First-principles data

formula  space group  case  lab value  theory  remark  theoretical largest spacing between adjacent energy levels near the Fermi level [eV]  theoretical E_gap (HOMO-LUMO) [eV]
K3H2GeNO3  P-1  -  -  PBEsol0  -  5.553  5.553
copper(II) orthovanadate  P-1  -  band gap = 2.18 eV (powder, diffuse reflectance)  Hartree-Fock  doubtful: the cell isn't fully relaxed  13.87  13.87
Al2In2P3As  R3m  -  -  HSE06  -  1.605  1.605
Ga3In3AsSb5  P3m1  In_{Ga}^× (site 3 of 3), 36-atom cell  -  B1WC  doubtful  0.248  0.248